vdW-DF gives cubic Ti<sub>3</sub>MgN (Pm-3m, No. 221) a DOS within ~0.2 eV of E<sub>F</sub> of 0.683 states/eV per atom. PET-OMAD-S (machine-learned potential) predicts that rhombohedral Zn<sub>3</sub>Cd<sub>2</sub>S<sub>4</sub>Se (R3m, No. 160) has a frequency of the lowest Γ-point optical mode (negative values denote imaginary frequencies) of 32.55 cm-1, a mean phonon thermal conductivity κ<sub>ph</sub> at a temperature of 300 K of 6.653 W/m-K, an in-plane (⊥ c) lattice thermal conductivity at room temperature of 7.776 W/m-K, a κ<sub>L</sub> along the c axis at room temperature of 4.406 W/m-K and an orientation-averaged phonon thermal conductivity at room temperature for isotopically pure material of 6.840 W/m-K. BEEF-vdW gives Cu7Ge (Fm-3m) (+1.5% shear strain between [110] and [001]) a DOS within ~0.2 eV of E<sub>F</sub> of 0.269 states/eV per atom, a strain-induced change in total energy of 0.646 meV per atom and a shear stress of 1.099 GPa. HSE06 gives KTiF5 (Immm) (on the lattice of KZrF5) a calculated E<sub>g</sub> of 6.4 eV. HSE06 predicts that Cu4SnGeS6 (Cm) (+3% biaxial strain in the (100) plane, other dimensions held) has a calculated E<sub>g</sub> of 0.6 eV. PBEsol gives rhombohedral AuPd<sub>3</sub>Ca<sub>2</sub> (R-3m, No. 166) (remark: without LO-TO splitting) a top zone-centre optical mode of 244 cm-1. r2SCAN+rVV10 predicts that rhombohedral Tl<sub>2</sub>MgO<sub>2</sub> (R-3m, No. 166) has a conduction-band effective mass of 0.33 m0. optPBE-vdW predicts that orthorhombic ordered W<sub>0.5</sub>Mo<sub>0.5</sub>Al (Pmmm, No. 47) has a volume per atom of 16 Å^3/atom. r2SCAN+SOC gives tetragonal WVTi<sub>2</sub>N<sub>2</sub> (P4mm, No. 99) a formation energy per atom of -0.6 eV per atom. MS2 predicts that trigonal Al<sub>3</sub>P<sub>2</sub>As (P3m1, No. 156) (under 1 GPa) has a calculated E<sub>g</sub> of 1.7 eV. r2SCAN gives famatinite-type In<sub>0.75</sub>Ga<sub>0.25</sub>As a frequency of the lowest Γ-point optical mode (negative values denote imaginary frequencies) of 58.32 cm-1, a mean phonon thermal conductivity κ<sub>ph</sub> at a temperature of 300 K of 16.96 W/m-K, an in-plane (⊥ c) lattice thermal conductivity at room temperature of 17.29 W/m-K, a κ<sub>L</sub> along the c axis at room temperature of 16.30 W/m-K and an orientation-averaged phonon thermal conductivity at room temperature for isotopically pure material of 17.00 W/m-K. Experimentally, In0.75Ga0.25As (alloy, F-43m) has a thermal conductivity of 0.08 W/(cm K) (polycrystal, 300 K). HSE06 predicts that hexagonal LiYO<sub>2</sub> (P6<sub>3</sub>/mmc, No. 194) has a calculated minimum direct energy gap of 4.859 eV. rSCAN predicts that trigonal Al<sub>3</sub>CoIr<sub>2</sub> (P-3m1, No. 164) has a volume per atom of 13 Å^3/atom. PBEsol gives monoclinic Ga<sub>4</sub>N<sub>2</sub>PSb (Cm, No. 8) (remark: without LO-TO splitting) a top zone-centre optical mode of 659 cm-1. HSE06 gives orthorhombic LiKO (Cmce, No. 64) a calculated minimum direct energy gap of 4.008 eV. r2SCAN gives orthorhombic Ni<sub>2</sub>Sr<sub>2</sub>Si<sub>5</sub>Ge (Amm2, No. 38) (under 6 GPa) (remark: without LO-TO splitting) a top zone-centre optical mode of 380 cm-1. HSE06 gives CdH4O2Br2 (C2/m) a calculated E<sub>g</sub> of 4.4 eV. PET-OMat-S (machine-learned potential) predicts that tetragonal Ag<sub>3</sub>Co<sub>4</sub>Ti (I4/mmm, No. 139) has a bulk modulus K of 126 GPa. PET-MAD-S 1.6+D3(BJ) (machine-learned potential) predicts that tetragonal PbCs<sub>2</sub>H<sub>4</sub> (I4/mmm, No. 139) has a formation energy per atom of -0.1 eV per atom. PET-OMat-S (machine-learned potential) predicts that rhombohedral NiPt<sub>3</sub>Zr<sub>4</sub>Ge<sub>4</sub> (R3m, No. 160) has a C<sub>44</sub> of 58.80 GPa, a Poisson's ratio (Hill) of 0.310, a polycrystalline P-wave velocity of 4.898 km/s, a transverse acoustic velocity v<sub>T</sub> in polycrystalline form of 2.572 km/s and a θ<sub>D</sub> from elastic constants of 319.7 K. TM predicts that Ga5Al3Sb7As (Pm) (remark: doubtful) has a conduction-band effective mass of 0.06 m0. HSE06 predicts that orthorhombic RbO<sub>2</sub>Cl (Cmcm, No. 63) ((001) in-plane biaxial strain of +0.5%) has a calculated E<sub>g</sub> of 4.2 eV. r2SCAN gives tetragonal K<sub>2</sub>NaCl<sub>3</sub> (I4/mmm, No. 139) a crystal density of 2.020 g/cc, an average nearest-neighbour interatomic distance of 2.944 Å, an a-axis lattice constant of 4.337 Å, a c lattice constant of 18.14 Å and an average distance from the K site to its 6 nearest neighbors of 3.080 Å. rVV10 gives trigonal PtTiTe<sub>4</sub> (P-3m1, No. 164) a bulk modulus K of 43 GPa. r2SCAN gives hexagonal Cu<sub>2</sub>LaMg (P6<sub>3</sub>/mmc, No. 194) a phonon-limited in-plane resistivity ρ<sub>ab</sub> at room temperature of 28.30 μΩ cm, a phonon contribution to the c-axis resistivity at room temperature of 69.84 μΩ cm, a λ<sub>ep</sub> of 0.575 and an electron mean free path (EMFP) at room temperature of 4.088 nm. PBEsol gives Al2BNP2 (Cm) (on the lattice of Ga2BNP2) (remark: without LO-TO splitting) a top zone-centre optical mode of 856 cm-1. PBEsol gives monoclinic AuK<sub>5</sub>I<sub>3</sub>Br (Cm, No. 8) a calculated E<sub>g</sub> of 3.4 eV. PBEsol predicts that rhombohedral BiCaBaAsO<sub>6</sub> (R3, No. 146) has a bulk modulus K of 127 GPa. HSEsol gives parascandolaite (potassium trifluoromagnesate) a volume per atom of 12 Å^3/atom. Experiment gives it a volume of 12.70 Å³/atom (diffraction). vdW-DF-cx predicts that tetragonal Cs<sub>2</sub>AsCl<sub>5</sub> (I4mm, No. 107) has a directionally averaged hole effective mass (harmonic mean) of 2.367 m0. r2SCAN+rVV10 gives orthorhombic Ni<sub>3</sub>Cu<sub>3</sub>Pt<sub>2</sub> (Fmmm, No. 69) a volume per atom of 12 Å^3/atom. MACE-MPA-0 (machine-learned potential) predicts that tetragonal Sr<sub>2</sub>KSbO (P4/mmm, No. 123) (remark: without LO-TO splitting) has a top zone-centre optical mode of 302 cm-1.